DFT results

Compound & Space group & System & Method & Volume [Å³/atom] & experiment \\
\hline
Janus SSeSn & - & +1% biaxial strain in the (0001) plane & SevenNet-l3i5+D3(BJ) (machine-learned potential) & 25 & - \\
wurtzite ZnS & P63mc & - & PBE+D3(BJ) & 19 & volume 19.81 Å³/atom (diffraction) \\